We ran PET-OMat-S (machine-learned potential) on MgSbAs (space group Pna2_1) and found that its polycrystalline transverse sound velocity is 1.991 km s⁻¹ and its elastic-constant Debye temperature TD is 209.8 K.
We ran r2SCAN on α-magnesium hydride (space group P4_2/mnm) and found that its G_Hill is 38.47 GPa, its VRH-averaged elastic modulus E is 93.30 GPa, its C11 is 78.07 GPa, its C12 is 39.17 GPa and its C13 is 29.87 GPa.
We ran PBEsol on IrPd3Cu4 (space group P4/mmm) and found that its minimum optical phonon frequency ω_min at the Γ point (imaginary modes negative) is 59.46 cm⁻¹, its phonon-limited in-plane resistivity ρab at 300 K is 10.93 uOhm cm, its ρph(300 K) along c is 19.89 uOhm cm, its electron-phonon coupling parameter is 0.323 and its average distance an electron travels between collisions at 300 K is 7.952 nm.
As measured, Cd0.5Zn0.5S0.5Se0.5 (wurtzite, P63mc) has a band gap of 2.43 eV (film, 300 K, optical transmission). When CdZnSSe (space group R3m) is calculated with r²SCAN+SOC, the calculated electronic band gap is 1.17 eV.
When BaSr3O4 (space group Pm-3m) (+1% biaxial strain parallel to (001)) is calculated with rigid-ion Morse (force field), the atomic volume is 18.4 A^3/atom.
Measurements on unstrained ZnSe (cubic, F-43m) find a band gap of 2.67 eV (300 K). When zinc-blende ZnSe (space group F-43m) (+1.12% shear strain between [110] and [001]) is calculated with LDA, the calculated electronic band gap is 1.00 eV.
When InGaBi2 (space group P-4m2) is calculated with HSE06, the calculated electronic band gap is 0.00 eV.
When Ba3SrC8 (space group C2) is calculated with PBEsol, the polycrystalline transverse sound velocity is 1.640 km s⁻¹ and the elastic-constant Debye temperature TD is 198.4 K.